DFT results

| crystal | symmetry | system | method | remark | result | measured |
|---|---|---|---|---|---|---|
| In2AuCu | Cmmm, #65 | - | WC | - | density of states within about 0.4 eV of the Fermi energy 0.385 states/eV per atom | - |
| GaTlCo4Mn2 | R-3m, #166 | - | DFT (r2SCAN) | doubtful | density of states within about 0.4 eV of the Fermi energy 0.789 states/eV per atom; spin polarization ratio near the Fermi energy -34.48 % | - |
| A15 V3Sn | Pm-3n | - | DFT (r2SCAN) | doubtful | density of states within about 0.4 eV of the Fermi energy 1.085 states/eV per atom | - |
| ordered Sn0.875Ge0.125 | P-43m, #215 | - | DFT (r2SCAN) | - | density of states within about 0.4 eV of the Fermi energy 0.060 states/eV per atom | - |
| Pt2SSe2Te | Pm, #6 | N atom occupying a Se lattice site (N_Se) (site 1 of 2), on 1 of 8 sublattice sites | PBE+D3(BJ) | - | density of states within about 0.4 eV of the Fermi energy 0.300 states/eV per atom | - |
| τ-boride Co20Ti3B6 | - | neutral interstitial Co (Co_i), 29-atom simulation cell | DFT (LDA) | - | density of states within about 0.4 eV of the Fermi energy 1.134 states/eV per atom; spin polarization ratio near the Fermi energy -44.44 %; total spin magnetic moment of the cell 15.71 μB; highest spin moment of any atom 1.465 μB | - |
| HfZrC2 | R-3m | - | DFT (LDA) | - | density of states within about 0.4 eV of the Fermi energy 0.154 states/eV per atom | - |
| Ru2LaAs2 | I4/mmm, #139 | neutral La antisite on the Ru site (La_Ru), 25-atom simulation cell | DFT (r2SCAN) | - | density of states within about 0.4 eV of the Fermi energy 0.470 states/eV per atom | - |
| Ge6SiC | P3m1 | - | GFN1-xTB (tight binding) | - | density of states within about 0.4 eV of the Fermi energy 0.144 states/eV per atom | - |
| PbPd2Lu2 | P4/mbm, #127 | neutral Pd monovacancy (V_Pd), 30-atom simulation cell | DFT (r2SCAN) | - | density of states within about 0.4 eV of the Fermi energy 0.491 states/eV per atom | - |
| Sn4Ni4AuAg | Pm, #6 | As atom occupying a Sn lattice site (As_Sn) (site 2 of 4), x_As = 12.5% | DFT (PBEsol) | - | density of states within about 0.4 eV of the Fermi energy 0.376 states/eV per atom | - |
| Nb2Zr | P-6m2, #187 | - | DFT (r2SCAN) | - | density of states within about 0.4 eV of the Fermi energy 1.156 states/eV per atom | - |
| hcp Cu | P63/mmc, #194 | neutral H in an interstitial position (H_i), 36-atom simulation cell | LDA (VWN) | - | density of states within about 0.4 eV of the Fermi energy 0.312 states/eV per atom | - |
| W3NbSe8 | Pmm2, #25 | - | GFN1-xTB (tight binding) | - | density of states within about 0.4 eV of the Fermi energy 0.305 states/eV per atom | - |
| InZr2C MAX phase | - | Zn atom occupying an In lattice site (Zn_In), x_Zn = 25% | DFT (PBEsol) | - | density of states within about 0.4 eV of the Fermi energy 0.462 states/eV per atom | - |
| AuPd | R-3m, #166 | neutral Pd antisite on the Au site (Pd_Au), 32-atom simulation cell | DFT (PBE) | doubtful | density of states within about 0.4 eV of the Fermi energy 0.733 states/eV per atom | - |
| TaRu2Al | P4/mmm | - | DFT (LDA) | doubtful: the average over energy may be far from the value at the Fermi level itself, and can even change the other way | density of states within about 0.4 eV of the Fermi energy 0.249 states/eV per atom | - |
| NbGe3 | Pm-3n | - | DFT (PBE) | - | density of states within about 0.4 eV of the Fermi energy 0.929 states/eV per atom | - |
| γ-brass Cd8Au5 | - | neutral Au monovacancy (V_Au) (12-fold site), 26-atom simulation cell | DFT (r2SCAN) | doubtful | density of states within about 0.4 eV of the Fermi energy 0.281 states/eV per atom | - |
| Ru3YB2 | P6/mmm, #191 | neutral Y monovacancy (V_Y), 36-atom simulation cell | DFT (PBEsol) | - | density of states within about 0.4 eV of the Fermi energy 0.813 states/eV per atom | - |
| Ba3P | P-31m, #162 | - | BLYP | - | density of states within about 0.4 eV of the Fermi energy 0.766 states/eV per atom | - |
| ZrTiCN | P4/mmm, #123 | - | DFT (r2SCAN) | - | density of states within about 0.4 eV of the Fermi energy 0.317 states/eV per atom | - |
| MnFeCo3Ni3 | P4mm | Ir substituting for Co (next to 4 Co, 4 Mn and 4 Ni), 8.33% Ir | DFT (PBEsol) | - | density of states within about 0.4 eV of the Fermi energy 1.176 states/eV per atom; spin polarization ratio near the Fermi energy -3.57 %; total spin magnetic moment of the cell 41.47 μB; highest spin moment of any atom 2.642 μB | - |
| Si7C | P-43m, #215 | - | DFT (PBEsol) | - | density of states within about 0.4 eV of the Fermi energy 0.101 states/eV per atom; mixing energy relative to C and Si in the Fd-3m structure 168.1 meV atom⁻¹ | - |
| Al2NiLi | Fm-3m, #225 | neutral Ni monovacancy (V_Ni), 32-atom simulation cell | DFT (PBE) | - | density of states within about 0.4 eV of the Fermi energy 0.251 states/eV per atom | - |
| Ga7Al5C3 | P1, #1 | - | DFT (r2SCAN) | - | density of states within about 0.4 eV of the Fermi energy 0.217 states/eV per atom | - |
| SnNbHfS6 | P3m1, #156 | P atom occupying a S lattice site (P_S) (site 5 of 6), on 1 of 24 sublattice sites | PBE+D3(BJ) | - | density of states within about 0.4 eV of the Fermi energy 0.227 states/eV per atom | - |
| Ti3N2 | R-3c, #167 | C atom occupying a N lattice site (C_N), x_C = 25% | DFT (LDA) | - | density of states within about 0.4 eV of the Fermi energy 0.602 states/eV per atom | - |
| WCuAl4 | Cmme | - | DFT (PBE) | - | density of states within about 0.4 eV of the Fermi energy 0.441 states/eV per atom | - |
| AlAu4 | R-3m, #166 | - | DFT (PBEsol) | - | density of states within about 0.4 eV of the Fermi energy 0.310 states/eV per atom | - |
| rock-salt TiC | Fm-3m, #225 | - | DFT (PBEsol) | - | density of states within about 0.4 eV of the Fermi energy 0.159 states/eV per atom; G_VRH 191.2 GPa; Young's modulus (Voigt–Reuss–Hill average) 463.6 GPa; single-crystal elastic constant C11 554.5 GPa; single-crystal elastic constant C12 125.6 GPa; single-crystal elastic constant C44 177.1 GPa | shear modulus 182 GPa (cubic, polycrystal, 293 K, isotropic average from single-crystal data), Young's modulus 451 GPa (NaCl type, 298 K), C11 514.5 GPa, C12 113 GPa, C44 178 GPa (halite, single crystal) |
| rock-salt HfN | Fm-3m | - | WC | - | density of states within about 0.4 eV of the Fermi energy 0.307 states/eV per atom | - |